KRhTe2 (C2/m, #12)
functional: PET-OMat-S (machine-learned potential)
volume: 28.8 Å³ per atom

BiAsSe3 (R3m, #160), pressure: 1 GPa
functional: BLYP+D3(BJ)
volume: 25.1 Å³ per atom

Pt6ZnGa (Cmmm)
functional: r²SCAN
volume: 15.0 Å³ per atom

Ge5Si (I-4m2), +1.6% biaxial strain in the (001) plane
functional: HSE06
volume: 22.8 Å³ per atom

NiWO4 (nickel tungsten oxide) (P2/c, #13), under biaxial strain of -1% in the (001) plane
functional: SevenNet-0 (machine-learned potential)
remark: not the ground state
volume: 11.1 Å³ per atom
experiment: unstrained NiWO4 (P2/c): volume 10.65 Å³/atom (diffraction)

HfAgZn (P4/nmm, #129)
functional: revTPSS
volume: 17.2 Å³ per atom

ordered Ba0.5Ca0.5AgAs0.25P0.75 (Cm, #8)
functional: r²SCAN
volume: 23.7 Å³ per atom

NbSn2 (I4/mcm, #140)
functional: HSEsol+SOC
volume: 21.6 Å³ per atom
experiment: NbSn2 (Fddd): volume 22.19 Å³/atom (diffraction)

Fr2Ga2P2O (C2/m, #12)
functional: PBEsol
volume: 25.1 Å³ per atom

CdHfN2 (I-42d, #122)
functional: MACE-MPA-0+D3(BJ) (machine-learned potential)
volume: 15.4 Å³ per atom

Cu2CdPbS4 (I-42m)
functional: PBEsol
volume: 21.5 Å³ per atom

ordered Mg0.5Zn0.5O (R3m, #160), under biaxial strain of +3.6% in the (10-10) plane
functional: PBEsol
volume: 12.2 Å³ per atom